Computed values

PBE+D3(BJ) gives defect stannite ZnIn2Se4 a theoretical smallest direct gap of 0.822 eV. In the lab, ZnIn2Se4 (I-42m) shows a band gap of 1.82 eV (film, 293 K, optical absorption).
HSE06@PBE predicts that a sheet of In4TeSeS2 (+1% uniaxial strain in its plane, at right angles to a shortest lattice vector) has a theoretical smallest direct gap of 2.034 eV.
HSE06@PBE gives spinel Y2CdS4 in Fd-3m (+0.5% biaxial strain in the (001) plane) a theoretical smallest direct gap of 2.128 eV.
GW (G0W0 from PBE) gives antifluorite Mg2Si a theoretical smallest direct gap of 2.442 eV. As measured, it has a smallest direct gap of 2.27 eV (antifluorite, E0 transition at k = 0, tentative assignment, electroreflectance).
HSE06 gives ZrSi2O6 in C2 (lattice parameters set to GeSi2O6 values) a theoretical smallest direct gap of 7.050 eV.
PBE0 predicts that Ba2SnTiO6 in Fm-3m (+2% biaxial strain in the (001) plane) has a theoretical smallest direct gap of 4.707 eV.
HSE06 gives AlB3N4 in Pmm2 (at 1.5 GPa) a theoretical smallest direct gap of 4.133 eV.
PBE0@PBE predicts that HfSn3S8 in R-3m (biaxially strained by +1% in the (0001) plane) has a theoretical smallest direct gap of 2.274 eV.
PBE predicts that In5Ga3O12 in P1 (biaxially strained by +2% in the (001) plane) has a theoretical smallest direct gap of 0.995 eV.
GFN1-xTB (tight binding) predicts that WSSe in P-6m2 (biaxially strained by -0.8% in the (0001) plane) has a theoretical smallest direct gap of 1.923 eV. Measurements on WSSe (alloy, P63/mmc) find an optical gap of 1.77 eV (1 layer, micro-photoluminescence peak).
PBEsol gives InGaAl2Se6 in Pm (+1.5% shear strain between [001] and [010]) a theoretical smallest direct gap of 0.766 eV.
HSE06@PBE predicts that SnGeSi2O8 in P2/m (under uniaxial strain of +3% in the [010] direction) has a theoretical smallest direct gap of 3.794 eV.